{"formula": "PbGeSi", "sg": "P3̄m1", "case": "+2.4% biaxial strain parallel to (0001), zero out-of-plane strain", "xc": "DFT (r2SCAN)", "calculated band gap [eV]": 0.0}
{"formula": "ordered K₀.₂₅Rb₀.₇₅LiTe", "sg": "I4mm", "xc": "GLLB-SC", "remark": "doubtful", "hole mass (harmonic mean over directions) [m_e]": 0.946}
{"formula": "calcite-type manganese(II) carbonate", "case": "-1% strain applied along the [0001] axis", "xc": "DFT (r2SCAN)", "volume [Å³ per atom]": 10, "measured": "unstrained MnCO3 (R-3c): volume 10.28 Å³/atom (diffraction)"}
{"formula": "Bi2InO4F", "sg": "C2/m", "xc": "PBEsol+D3(BJ)", "volume [Å³ per atom]": 14}
{"formula": "Nb8Ag", "sg": "I4/mmm", "xc": "hybrid DFT (HSE06)", "volume [Å³ per atom]": 18}
{"formula": "KPb₃", "sg": "R3̄m", "xc": "DFT (r2SCAN)", "remark": "doubtful", "density of states within about 0.4 eV of the Fermi level [states/eV per atom]": 0.488}
{"formula": "SrZn₃Ga", "sg": "I4mm", "xc": "hybrid DFT (HSE06)", "density of states within about 0.2 eV of the Fermi level [states/eV per atom]": 0.349}
{"formula": "ordered Sr₂Zn₀.₅Cd₀.₅Si₂OS₆", "sg": "P4̄", "case": "+2% strain applied along the [100] axis", "xc": "r2SCAN+D3(BJ)-ATM", "calculated band gap [eV]": 3.7}
{"formula": "Sc4TiSe3", "sg": "Cmmm", "xc": "DFT (r2SCAN)", "remark": "not the ground state", "net magnetic moment [μB per atom]": 0.4}
{"formula": "Pd₈Ni₃Pt", "sg": "P1", "case": "-0.8% strain applied along the [100] axis", "xc": "DFT (r2SCAN)", "volume [Å³ per atom]": 14}
{"formula": "In₄Al₂NAs₅", "sg": "P3m1", "case": "(0001)-plane biaxial strain: -1%", "xc": "DFT-PBEsol", "volume [Å³ per atom]": 24}
{"formula": "Chevrel-phase UMo₆S₈", "xc": "PBEsol+D3(BJ)-ATM", "density of states within about 0.4 eV of the Fermi level [states/eV per atom]": 0.521, "spin polarisation near the Fermi level [%]": 76.96, "largest spin moment on one atom [μB]": 1.950}
{"formula": "Mg₄In₂AsPN₈", "sg": "Pm", "xc": "DFT (r2SCAN)", "volume [Å³ per atom]": 12}
{"formula": "MnFe₂Si", "sg": "P4/mmm", "case": "spin spiral, turn angle 120°", "xc": "DFT-PBEsol", "mean distance to the nearest neighbour [Å]": 2.393}
{"formula": "Co₆Pd₂Sn₃Sb", "sg": "Pmm2", "xc": "MACE-MPA-0 (machine-learned potential)", "volume [Å³ per atom]": 16}
{"formula": "Ba₂Cu₂BiSb", "sg": "P4̄m2", "xc": "DFT (r2SCAN)", "formation energy [eV per atom]": -0.5}